Experimentally, FeSi (P213) has a bulk modulus of 168.9 GPa (ultrasonic interferometry with synchrotron X-rays).
Task: estimate the DFT-PBEsol result for FeSi (space group P6$_3$/mmc, hexagonal) (started as NiAs type).
Answer: B$_0$ 230 GPa